{"compound": "wurtzite AlSb", "space_group": "P6_3mc", "system": "+2.4% (11-20) biaxial strain", "method": "PBE", "remark": "doubtful", "ε(0)": 13.8, "measured": "unstrained AlSb (F-43m): static permittivity = 12.04"}
{"compound": "chromium molybdenum oxide CrMoO6", "system": "2D sheet, both in-plane lattice constants changed by -0.5%", "method": "LDA", "hole effective mass mh* harmonically averaged over directions [m_e]": 1.023, "E_strained − E_unstrained [meV atom⁻¹]": 0.349, "mean in-plane stress (σxx + σyy)/2 (negative in compression) [N/m]": -0.664}
{"compound": "Cd5ZnP2BiAs", "space_group": "Amm2", "method": "PET-MAD-S 1.6 (machine-learned potential)", "E_f [eV atom⁻¹]": -0.03}
{"compound": "SiO2", "space_group": "P6222", "system": "-0.75% uniaxial strain along [1-100]", "method": "r2SCAN", "electron effective mass m* [m_e]": 0.52, "measured": "SiO2 (amorphous): electron mass = 0.5 m_e (film, tunnelling effective mass, thermally grown thin oxide, Fowler-Nordheim tunnelling)"}
{"compound": "AlSbO4", "space_group": "P3221", "method": "PBEsol", "E_f [eV atom⁻¹]": -1.93}
{"compound": "cobalt fluoride CoF3", "space_group": "R-3c", "system": "under +3.6% shear between [11-20] and [0001]", "method": "PBE", "magnetic moment per atom [Bohr magnetons per atom]": 0.54}
{"compound": "praseodymium nitride PrN", "space_group": "Fm-3m", "method": "r2SCAN", "volume [Å3/atom]": 16.7, "measured": "volume = 17.12 Å³/atom (diffraction)"}
{"compound": "L12-ordered Fe3Pt", "method": "PBEsol", "magnetic moment per atom [Bohr magnetons per atom]": 1.98, "measured": "Fe0.75Pt0.25 (alloy, Fm-3m): saturation moment per atom = 2.2 μB (magnetization)"}